DFT results

r2SCAN gives CaMn3SiGe3O12 (#148) (remark: not the ground state) a magnetic moment of 0.75 μB per atom.
r2SCAN predicts that GaAl3BSb5 (#160) has a density of states within about 0.2 eV of the Fermi level of 0.033 states/eV per atom.
SOGGA gives gadolinium zirconate (#12) a hole mass (harmonic mean over directions) of 1.673 m_e and a largest spin moment on one atom of 6.781 μB.
sX-LDA gives BeCd2SSe2 (#44) (on the lattice of BeZn2SSe2) a calculated smallest direct gap of 2.405 eV.
r2SCAN gives ZrMn6AlIn3Sn2 (#187) (no spin) (remark: doubtful: it includes the strain energy of another functional's geometry) an energy relative to the ferromagnetic start of 766.0 meV per Mn atom.
PET-OMAD-S (machine-learned potential) predicts that L12 TaCo3 (Pm-3m) (+3% uniaxial strain along [111]) has a volume of 11.8 Å³ per atom. Experimentally, unstrained TaCo3 (Pm-3m) has a volume of 12.36 Å³/atom (diffraction).
PBEsol gives CoNi (#51) (at 20 GPa) a volume of 9.7 Å³ per atom.
HSE06 gives Ag15P4S16Cl3 (#220) (+3% biaxial strain in the (110) plane, other dimensions held) a mean distance to the nearest neighbour of 2.332 Å, a shortest distance from Cl to its first shell of neighbours of 2.687 Å and a longest distance from Cl to its first shell of neighbours of 2.698 Å.